formula & symmetry & system & method & remark & result & expt. \\
\hline
cobalt & - & (10-10) film, ~11 Å thick, outermost Co replaced by Fe & DFT-PBE & - & D(E) averaged from about 0.2 eV below to about 0.2 eV above EF 1.007 states/eV per atom; spin polarisation near the Fermi level -70.33 %; largest on-site spin moment 2.790 μB & - \\
(001) bcc tantalum surface & - & 11.5 Å slab & DFT-PBEsol & - & γ_surf 2.79 J/m^2 & Ta (bcc, Im-3m): mean surface energy 2.9 J/m² (value for 0 K) \\
Ni2MnFe & P4/mmm & - & PET-OMat-S (machine-learned potential) & - & Hill-averaged shear modulus GH 51.25 GPa; Young's modulus E in the Hill approximation 127.9 GPa; stiffness matrix element C11 179.8 GPa; stiffness matrix element C12 -12.98 GPa; stiffness matrix element C13 122.6 GPa; stiffness matrix element C33 213.0 GPa & - \\
Cu6ZnGe & P-6m2 & neutral Cu vacancy (site 1 of 2), 24-atom cell & DFT-PBEsol & - & D(E) averaged from about 0.4 eV below to about 0.4 eV above EF 0.310 states/eV per atom & - \\
TiGeSi₂O₈ & Immm & O-site P (next to 2 Si and 1 Ti), 1 of 24 replaced & DFT-HSE06 & - & theoretical largest eigenvalue gap in the neighborhood of the Fermi level 1.063 eV; theoretical E_gap (HOMO-LUMO) 1.063 eV; total magnetization of the cell 1.003 μB; largest on-site spin moment 0.394 μB & - \\
In₄Ga₂P₃Sb₂As & Cm & - & DFT-PBEsol & - & average bond length from Sb to its 4 closest atoms 2.753 Å; average bond length from As to its 4 closest atoms 2.572 Å & - \\
(100) OsSnS surface & Pmn2₁ & 7.6 Å slab & DFT-PBEsol & - & average distance from each atom to its closest neighbor 2.377 Å; separation of the film's two opposite outermost atomic planes 6.234 Å; smallest interatomic separation 2.224 Å & - \\
W2MoS4Se2 & Cm & sheet, 1 layer & DFT-PBE & doubtful: it includes the strain energy of another functional's geometry & formation energy from the elements -0.78 eV atom⁻¹ & - \\
shandite (Ni₃Pb₂S₂) & - & - & RPBE & - & V/N 19.4 Å³ per atom & volume 17.51 Å³/atom (diffraction) \\
Mg₆SeSTe₄ & Cm & - & PET-OMat-S (machine-learned potential) & - & aggregate shear-wave velocity VS 2.731 km s⁻¹; Debye temperature from elastic constants 311.5 K & - \\
CdHg₂Zn₂Te₅ & Imm2 & - & Stillinger-Weber (force field) & - & aggregate shear-wave velocity VS 1.639 km s⁻¹; Debye temperature from elastic constants 173.3 K & - \\
MoSSe & Cm & sheet, 2 layers & r²SCAN+rVV10 & - & cleavage energy 0.36 J/m^2 & - \\
Sn3S2Se4 & Cm & sheet, 1 layer & PBE+D3(BJ) & doubtful & electron effective mass 0.34 m_0 & - \\
TaGeSi & Cm & - & LAK & - & theoretical band gap 0.00 eV & TaGeSi (phase not stated): band gap 0 eV (metallic, no gap) \\
ordered Sn₀.₃₇₅Si₀.₁₂₅Ge₀.₅ & P3m1 & - & RPBE & doubtful & D(E) averaged from about 0.4 eV below to about 0.4 eV above EF 0.156 states/eV per atom & - \\
(010) β-gold monoselenide surface & C2/m & 3.7 Å slab & DFT-r2SCAN & - & vacuum work function 4.31 eV & - \\
(112̄0) ordered InP₀.₅As₀.₅ surface & R3m & 4.3 Å slab & PBE+D3(BJ) & - & E_vac − E_VBM 5.28 eV & - \\
Fe₂Co₃Al & P4/mmm & - & PET-OMat-S (machine-learned potential) & - & stiffness matrix element C44 130.8 GPa & - \\
rock salt niobium carbide & - & - & DFT (LDA) & - & D(E) averaged from about 0.4 eV below to about 0.4 eV above EF 0.371 states/eV per atom & - \\
B20 cobalt monosilicide & - & neutral Si vacancy, Co-rich case, periodic cell with 32 atoms & PET-OMat-S (machine-learned potential) & - & ΔEf 0.84 eV & - \\
(010) ZrSi₃O₈ surface & Cmmm & 9.5 Å slab & DFT-PBEsol & - & E_vac − E_VBM 6.68 eV & - \\
S-phase MgCuAl₂ & - & Al-site Cd, 1 of 16 replaced & DFT-PBEsol & - & lattice constant a 3.967 Å; b 9.255 Å; lattice constant c 7.124 Å; average bond length at the dopant site (12 nearest neighbors) 2.888 Å; ΔV/V (per-atom volumes) 0.946 % & - \\
(010) tantalum pentoxide surface & Pmmn & 19.5 Å slab & rev-vdW-DF2 & - & E_vac − E_VBM 5.80 eV & - \\
4H-Cu & P63/mmc & (0001) surface, 18.7 Å film & PBEsol+D3(BJ) & - & theoretical band gap 0.00 eV & bulk Cu (Fm-3m): band gap 0 eV (a metal, no gap) \\